In the lab, Bi2O2Se (I4/mmm) shows a = 3.88, c = 12.16 Å (tetragonal layered). With DFT (PBE), we obtain for Bi2O2Se (I4/mmm) a unit-cell parameter a of 3.922 Å and a c-axis lattice parameter of 12.39 Å.

Calculations on orthorhombic ordered Hf0.5Zr0.5N (Pmmn) with DFT (PBE) yield a lowest q = 0 optical phonon frequency ν_opt (minus sign if imaginary) of 138.9 1/cm.

With DFT (PBEsol), we obtain for trigonal Al2Ga3BN6 (P3m1) a directionally averaged hole effective mass (harmonic mean) of 1.064 m₀, a G_Hill of 127.9 GPa, a Young's modulus (Voigt–Reuss–Hill average) of 319.7 GPa, a single-crystal elastic constant C11 of 417.7 GPa, a single-crystal elastic constant C12 of 129.1 GPa and a single-crystal elastic constant C13 of 93.55 GPa.

As measured, AgF2 (Pbca) has a formation enthalpy of -354 kJ/mol (298.15 K). Calculations on orthorhombic AgF2 with r²SCAN+D3(BJ) yield an E_f of -1.30 eV per atom.

When bulk CuCl (F-43m) is measured, the band gap is 3.39 eV (2 K). Calculations on the (11-20) surface of wurtzite CuCl (P63mc) (7.6 Å film) with PBE+D3(BJ) yield a calculated min. direct gap of 1.437 eV.

With DFT (PBEsol), we obtain for a (10-10) slab of trigonal LiSbTe2 (P-3m1) (slab thickness = 14.8 Å) a calculated band gap of 0.80 eV.

With DFT (PBE), we obtain for Ga6AsP2Sb3 (P31m) a density of states within about 0.4 eV of the Fermi energy of 0.071 states/eV per atom and a ΔH_mix relative to Ga2AsSb (P3m1) and Ga2PSb (P3m1) of -1.328 meV/atom.

With DFT (PBEsol), we obtain for a neutral Ga monovacancy (site 1 of 4) in rhombohedral ordered Ga0.8Al0.2As (R3m) (cell size N_atoms = 40) an avg. 1NN radial relaxation around the defect (+ outward, − inward) of -0.247 Å and a maximum displacement of a host atom from its unrelaxed position of 0.365 Å.